According to PBE0@PBE, Si2GeO6 in No. 21 (-1.6% biaxial strain parallel to (001)) has a calculated band gap of 7.33 eV.

Experiment gives unstrained InGaS3 (P61) a band gap of 2.73 eV (imaging spectroscopic ellipsometry). At the PBE0 level, InGaS3 in No. 161 (-1.5% biaxial strain parallel to (0001)) shows a calculated band gap of 2.05 eV.

At the GGA-PBE level, In2PSb in P3m1 (+0.5% uniaxial strain along [0001]) shows a calculated band gap of 0.00 eV.

At the HSE06@PBE level, BiSbAs2O10 in No. 2 ((100)-plane biaxial strain: +2%, cell clamped out of plane) shows a calculated band gap of 2.13 eV.

When unstrained RbBr (Fm-3m) is measured, the band gap is 7.2 eV. At the PBE+D3 level, RbBr in No. 225 (cell parameters taken from KBr) shows a calculated band gap of 4.73 eV.

Experimentally, SnO2 (phase not stated) has a band gap of 3.6 eV (macroscopic bulk). According to rSCAN, SnO2 in No. 154 has a calculated band gap of 2.30 eV.

According to GFN1-xTB (tight binding), Ti4FeS8 in No. 12 (at p = 10 GPa) (remark: doubtful: it relaxed to a cell whose proportions differ from the given one's by over 8%) has a calculated band gap of 0.00 eV.

Experimentally, Sr2MgWO6 (I4/m) has an optical gap of 3.6 eV (at room temperature, from the onset of optical absorption). According to HSE06@PBE, double perovskite Sr2MgWO6 in No. 87 has a calculated band gap of 4.85 eV.

Experiment gives unstrained MgWO4 (wolframite, P2/c) a band gap of 4.06 eV (direct, optical absorption). According to DFT-LDA, huanzalaite (MgWO4) (-3% biaxial strain parallel to (010)) has a calculated band gap of 3.18 eV.

When Si0.5Ge0.5 (alloy, amorphous) is measured, the optical gap is 1.45 eV (film, hydrogenated a-Si,Ge:H, about 50 at.% Ge, glow discharge, Tauc plot). At the GFN1-xTB (tight binding) level, zinc-blende Si0.5Ge0.5 shows a calculated band gap of 0.34 eV.

At the GGA-PBEsol level, ordered Hf0.25Zr0.75Se2 in No. 215 shows a calculated band gap of 0.43 eV.

Measurements on Ga2AlN3 (alloy, P63mc) find a band gap of 4.09 eV (film, photoluminescence peak). At the GW (G₀W₀@PBE) level, Ga2AlN3 in No. 186 shows a calculated band gap of 3.85 eV.

According to GGA-PBE, Cu3TaAs2I2 in Cm (remark: doubtful: so small a gap may close between the k-points) has a calculated band gap of 0.04 eV.

Measurements on NaGe3P3 (Pmc21) find an optical gap of 2.06 eV (at an unstated temperature, by diffuse reflectance). According to GGA-PBE, NaGe3P3 in Pmc21 has a calculated band gap of 1.18 eV.

At the GGA-PBE level, InGaAlP3 in No. 44 (cell parameters taken from InGaAlAs3) shows a calculated band gap of 0.63 eV.

At the DFT-LDA level, an isolated sheet of ZrS2 shows a calculated band gap of 0.95 eV.